magnesioferrite (MgFe2O4): theory against experiment

Static dielectric constant
- calculated, r2SCAN+U and HSE06: 14.3
- measured: 9.66 (298 K, at 4.5 GHz, quenched from 1200 C)
- measured: 8.53 (ceramic, at 6.6 cm wavelength, sintered at 1200 °C, slowly cooled)
- measured: 8.5 (spinel, microwave ferrite material)

Bulk modulus
- calculated, r2SCAN meta-GGA: 173 GPa
- calculated, r2SCAN+U: 174 GPa
- measured: 182 GPa (inverse spinel, powder)
- measured: 170.5 GPa (spinel, 300 K, powder XRD equation of state)

Density
- calculated, r2SCAN meta-GGA: 4.41 g/cm³
- calculated, r2SCAN+U: 4.38 g/cm³
- calculated, HSE06 hybrid DFT: 4.41 g/cm³
- measured: 4.506 g/cm³
- measured: 4.51 g/cm³ (spinel)
- measured: 4.53 g/cm³ (spinel, X-ray density)